First-principles data

According to evGW0@r2SCAN, CsCl2 (space group C2/m) (on the lattice of CsBr2) has a calculated direct band gap of 5.988 eV.

At the HSE06 level, Te2SeSO8 (space group Cm) shows a calculated direct band gap of 4.374 eV.

According to PBEsol, tetragonal ZnCu$_5$ (space group P4/mmm) has a ρ$_0$ × λ (∥ c) of 8.236 10⁻¹⁶ Ω m².

At the LDA level, rock salt PbS (-1% (111) biaxial strain) shows an energy difference ΔE with respect to the unstrained lattice of 1.225 meV/atom and a mean in-plane stress (negative in compression) of -0.744 GPa.

According to r2SCAN, orthorhombic GaAlNP (space group Pmc2$_1$) has a ΔE$_f$ of -0.72 eV atom⁻¹.

At the HSE06 level, tetragonal In$_2$Ga$_3$As$_4$Sb (space group I-4m2) shows a calculated direct band gap of 0.413 eV and a hole conductivity effective mass (directional harmonic mean) of 0.078 m_e.

At the r2SCAN+rVV10 level, K2CuAuO4 (space group Amm2) (on the lattice of Rb2CuAuO4) shows a calculated energy gap of 0.78 eV.

At the r2SCAN level, tetragonal CsLiZnSe$_2$ (space group I-4m2) (remark: without LO-TO splitting) shows a top zone-centre optical mode of 369 cm^-1.

According to PET-OMat-S (machine-learned potential), monoclinic Sr$_2$AgAuO$_4$ (space group C2/m) (-0.5% (100) biaxial strain) has a frequency of the lowest Γ-point optical mode (negative values denote imaginary frequencies) of 50.67 cm^-1.

At the LDA level, MgP2O6 (space group P-31m) shows a ΔE$_f$ of -2.65 eV atom⁻¹.

At the HSE06 level, tetragonal Sr$_2$CaAl (space group P4mm) (remark: without LO-TO splitting) shows a top zone-centre optical mode of 190 cm^-1.

At the HSE06 level, rhombohedral K$_5$H$_4$F (space group R-3m) (under +2.4% shear between [0001] and [11-20]) shows a frequency of the lowest Γ-point optical mode (negative values denote imaginary frequencies) of 48.46 cm^-1.

According to HSE12, monoclinic KHS (space group P2$_1$/m) has a calculated energy gap of 4.74 eV.

According to HSEsol, rhombohedral MgIn$_2$HfO$_6$ (space group R3) ([11-20] axis strained uniaxially by -3%) has a calculated energy gap of 4.15 eV.

At the MS1 level, Heusler TiCo$_2$Si shows a mean atomic volume of 11.7 Å^3/atom.

At the LDA level, cubic CaPdF$_6$ (space group Fm-3m) (+2% (111) biaxial strain) shows an energy difference ΔE with respect to the unstrained lattice of 1.545 meV/atom and a mean in-plane stress (negative in compression) of 0.764 GPa.

According to r2SCAN, tetragonal Au$_2$CoSnS$_4$ (space group I-42m) has a ρ of 6.766 g/cm³, a mean nearest-neighbour distance of 2.272 Å, a unit-cell edge length a of 5.600 Å, a unit-cell edge length c of 10.95 Å and an average distance from the Au site to its 4 nearest neighbors of 2.484 Å.

At the HSE06 level, tetragonal Y$_3$Ru$_2$Ni (space group P4/mmm) (+2% (110) biaxial strain) shows a calculated energy gap of 0.00 eV.

According to r2SCAN, rhombohedral RuNi$_2$Ge$_4$ (space group R-3m) has a DOS within ~0.2 eV of E$_F$ of 0.486 states/eV per atom.

According to PBEsol, wurtzite BeO (space group P63mc) (+1% uniaxial strain along [1-100]) has a calculated energy gap of 7.43 eV. When unstrained BeO (P63mc) is measured, the band gap is 10.6 eV.

According to PBEsol, hexagonal TaRu$_3$ (space group P6$_3$/mmc) has a DOS within ~0.2 eV of E$_F$ of 1.264 states/eV per atom.

According to HSE06, tetragonal Pb$_4$S$_2$SeTe (space group P4mm) has a CBM effective mass of 0.72 m_e.

According to r2SCAN, monoclinic ZnCdSSe (space group Cm) (1.5 GPa) has a static dielectric constant of 9.0.

At the r2SCANh level, InS (space group Pnnm) (-2.4% biaxial strain in the (100) plane) (remark: doubtful: the result may owe much to the strain of another method's geometry) shows a calculated energy gap of 2.67 eV. Experiment gives unstrained InS (β, orthorhombic, Pnnm) a band gap of 2.07 eV (indirect).

According to r2SCAN, SrZnInCd2 (space group C2) has a DOS within ~0.4 eV of E$_F$ of 0.444 states/eV per atom and a Γ-point frequency of the computational cell's topmost phonon branch of 183.4 cm^-1.

At the PET-OMat-S (machine-learned potential) level, Ga2AlAs3 (space group Cmc21) shows a K$_0$ of 62 GPa.

According to PET-MAD-S 1.6 (machine-learned potential), trigonal SrMg$_2$AsP (space group P3m1) (superlattice with 3/3 periodicity) has a ΔE$_f$ of -1.16 eV atom⁻¹.

At the SevenNet-0 (machine-learned potential) level, tetragonal LaMn$_2$AlGaC (space group P4mm) (remark: without LO-TO splitting) shows a top zone-centre optical mode of 562 cm^-1.

At the PBEsol level, rhombohedral CdGa$_2$SiO$_6$ (space group R3) shows a mean atomic volume of 10.0 Å^3/atom.

At the HISS+SOC level, rhombohedral NaLiSn$_2$F$_6$ (space group R3) (remark: doubtful) shows a c$_{13}$ of 8.19 GPa, a c$_{33}$ of 24.81 GPa, a c$_{44}$ of 5.45 GPa, a Poisson's ratio (Hill) of 0.361, a longitudinal wave velocity of the polycrystalline aggregate of 2.631 km/s and a transverse elastic wave velocity in the polycrystal of 1.227 km/s.

According to PBEsol, CuAl2-type AgIn$_2$ has a mean atomic volume of 21.8 Å^3/atom. Measurements on AgIn2 (I4/mcm) find a volume of 22.17 Å³/atom (diffraction).

At the OFR2 level, MoNbCSn (space group P-3m1) shows a DOS within ~0.2 eV of E$_F$ of 0.577 states/eV per atom.